ordered Mg0.5Hg0.5Se0.5Te0.5 [R3m]
functional: PBEsol
volume: 30.5 Å3/atom

B1 strontium oxide, under 6 GPa pressure
functional: PET-OMAD-S (machine-learned potential)
volume: 15.8 Å3/atom
measured: SrO (Fm-3m) at ambient pressure: volume 17.19 Å³/atom (298 K, diffraction)

cubic boron nitride
functional: PBE+D2
volume: 5.9 Å3/atom
measured: volume 5.91 Å³/atom (diffraction)

BaCu2O2 [I4/mmm]
functional: MACE-MPA-0 (machine-learned potential)
volume: 14.4 Å3/atom
measured: BaCu2O2 (I41/amd): volume 16.48 Å³/atom (diffraction)

ordered RbBr0.5Cl0.5 [P4/mmm]
functional: PET-OMAD-S (machine-learned potential)
volume: 37.7 Å3/atom

L21 NbNi2Ga
functional: PBEsol
volume: 12.9 Å3/atom

wulfenite (PbMoO4) [I41/a]
functional: LDA
volume: 13.9 Å3/atom
measured: volume 14.88 Å³/atom (diffraction)

nickel monoaluminide [P-6m2]
functional: PBEsol
volume: 12.2 Å3/atom
measured: NiAl (Pm-3m): volume 11.96 Å³/atom (diffraction)

antifluorite sodium telluride, under 6 GPa pressure
functional: PET-OMat-S (machine-learned potential)
volume: 26.9 Å3/atom
measured: Na2Te (Fm-3m) at ambient pressure: volume 32.42 Å³/atom (diffraction)

C54 titanium disilicide [Fddd], under 2 GPa pressure
functional: PBE
volume: 14.0 Å3/atom
measured: TiSi2 (Fddd) at ambient pressure: volume 14.14 Å³/atom (diffraction)

ordered Ba0.25Sr0.75S [Pm-3m]
functional: r2SCAN
volume: 29.2 Å3/atom

CsCl-type RuGa
functional: vdW-DF-cx
volume: 13.4 Å3/atom
measured: volume 13.64 Å³/atom (diffraction)